When unstrained BeS (F-43m) is measured, the band gap is 5.5 eV. At the r2SCAN level, zinc-blende BeS in F-43m (+2% uniaxial strain along [110]) shows a calculated band gap Eg of 3.5 eV.
At the r2SCAN level, Nb3ZrC4 in Pm-3m, #221 shows a calculated band gap Eg of 0.0 eV.
According to HSE06, MnCd2I5Cl in Cm, #8 (under uniaxial strain of +3% in the [100] direction, other dimensions fixed) has a calculated band gap Eg of 3.1 eV.
According to PBEsol+D3(BJ), Au4Sr4As3P in Imm2, #44 (biaxial ε∥ = -1.5%, (001) plane) (remark: doubtful: the gap is so narrow that the bands may be crossed or inverted) has a calculated band gap Eg of 0.1 eV.
According to PBEsol, ordered Sn0.5Ge3.5C in I-4m2, #119 (biaxial ε∥ = +2%, (100) plane) has a calculated band gap Eg of 0.0 eV.
At the GAM level, TiAgZnSn in P4mm shows a calculated band gap Eg of 0.0 eV.
According to PBEsol+D3(BJ), ordered Mg0.25Hg0.75O in I4/mmm, #139 has a calculated band gap Eg of 0.0 eV.
According to mBJ, Al2CO in R-3m (at 12 GPa) has a calculated band gap Eg of 1.9 eV.
According to PBEsol+SOC, VPtS3Te in P3m1 (on the lattice of SnPtS3Te) has a calculated band gap Eg of 0.0 eV.
At the LDA (VWN) level, Mg2Co3Ga in R-3m (-2% biaxial strain in the (0001) plane) shows a calculated band gap Eg of 0.0 eV.
At the HSE06 level, Ba2CdB2O6 in C2/m shows a calculated band gap Eg of 5.0 eV.
According to LDA, ordered Mo0.75W0.25O2 in Pm-3m, #221 (remark: doubtful: a missing or small moment may come from starting with too little spin, or none) has a calculated band gap Eg of 0.0 eV.
According to N12, Sn8Mg in I4/mmm, #139 (same cell size and shape as MgIn8) has a calculated band gap Eg of 0.0 eV.
At the HSE06 level, CuSrO6I in P312, #149 (+0.75% strain applied along the [1-100] axis) (remark: doubtful: two programs disagree under PBEsol) shows a calculated band gap Eg of 2.7 eV.
At the AM05+SOC level, MoVW2 in Fm-3m, #225 (same cell size and shape as Nb2VMo) shows a calculated band gap Eg of 0.0 eV.
According to r2SCAN, Ba2AgCuTe2F2 in P-4m2 (at 2 GPa) has a calculated band gap Eg of 1.7 eV.
At the HSE06 level, KCsAsH in P3m1, #156 shows a calculated band gap Eg of 1.5 eV.
According to HISS, ZrNiCuSi2 in I-4m2 (+2.4% uniaxial strain along [100], other dimensions held) has a calculated band gap Eg of 0.0 eV.
Measurements on SnO2 (P42/mnm) find a band gap of 3.6 eV (300 K, optical). According to DSH, SnO2 in I4/m has a calculated band gap Eg of 5.5 eV.
At the r2SCAN level, MgCd2WO6 in R3 shows a calculated band gap Eg of 3.0 eV.
At the rVV10 level, GeH4 in C2/c (at 8 GPa) shows a calculated band gap Eg of 3.8 eV.
At the LDA level, AlTi4SiN2 in P-6m2, #187 shows a calculated band gap Eg of 0.0 eV.
At the PBE0 level, PtHfSi in F-43m, #216 (-1% strain applied along the [001] axis) shows a calculated band gap Eg of 2.5 eV.
As measured, unstrained Mo (Im-3m) has a band gap of 0 eV (a metal, no gap). According to TASK, Mo in Im-3m, #229 (biaxial ε∥ = -1.6%, (110) plane) has a calculated band gap Eg of 0.0 eV.